First-principles data

Nb-Pt-Cu compound Nb2PtCu [I4/mmm, #139] by r²SCAN → phonon contribution to the basal-plane electrical resistivity at room temperature 12.83 μΩ·cm, phonon-limited resistivity along the c axis at room temperature 16.46 μΩ·cm, electron-phonon coupling constant λ 0.496, electron MFP at room temperature 6.518 nm
Al [Fm-3m], -2.4% uniaxial strain along [111] by GGA-PBEsol (remark: doubtful: the cell may not be fully relaxed) → phonon contribution to the basal-plane electrical resistivity at room temperature 2.208 μΩ·cm, phonon-limited resistivity along the c axis at room temperature 2.366 μΩ·cm, electron-phonon coupling constant λ 0.394, electron MFP at room temperature 23.92 nm; vs expt.: unstrained Al (Fm-3m): resistivity 2.655 μΩ cm (293 K, 99.96% pure), resistivity 2.65 μΩ cm (polycrystal, 293 K, handbook value), electron–phonon coupling constant 0.38 (by McMillan's formula)
Mg-Cu-Sn compound Mg2CuSn [P4/mmm, #123] by r²SCAN → phonon contribution to the basal-plane electrical resistivity at room temperature 7.917 μΩ·cm, phonon-limited resistivity along the c axis at room temperature 9.540 μΩ·cm, electron-phonon coupling constant λ 0.505, electron MFP at room temperature 10.84 nm
tungsten aluminum carbide W2AlC [P63/mmc, #194] by GGA-PBEsol → phonon contribution to the basal-plane electrical resistivity at room temperature 25.87 μΩ·cm, phonon-limited resistivity along the c axis at room temperature 46.95 μΩ·cm, electron-phonon coupling constant λ 0.731, electron MFP at room temperature 3.453 nm
titanium nitride Ti4N3 [I4/mmm, #139] by r²SCAN → phonon contribution to the basal-plane electrical resistivity at room temperature 38.21 μΩ·cm, phonon-limited resistivity along the c axis at room temperature 47.37 μΩ·cm, electron-phonon coupling constant λ 0.592, electron MFP at room temperature 4.007 nm
TiNbSi2As2 [P4mm, #99] by r²SCAN → phonon contribution to the basal-plane electrical resistivity at room temperature 20.11 μΩ·cm, phonon-limited resistivity along the c axis at room temperature 77.21 μΩ·cm, electron-phonon coupling constant λ 0.371, electron MFP at room temperature 8.226 nm
Ca-Zr-Ti-Pt compound CaZrTiPt2 [I-4m2, #119] by r²SCAN → phonon contribution to the basal-plane electrical resistivity at room temperature 27.29 μΩ·cm, phonon-limited resistivity along the c axis at room temperature 17.74 μΩ·cm, electron-phonon coupling constant λ 0.208, electron MFP at room temperature 11.13 nm
palladium aluminum oxide PdAlO2 [P63/mmc, #194], lattice parameters set to PdGaO2 values by r²SCAN → phonon contribution to the basal-plane electrical resistivity at room temperature 4.463 μΩ·cm, phonon-limited resistivity along the c axis at room temperature 84.45 μΩ·cm, electron-phonon coupling constant λ 0.084, electron MFP at room temperature 38.89 nm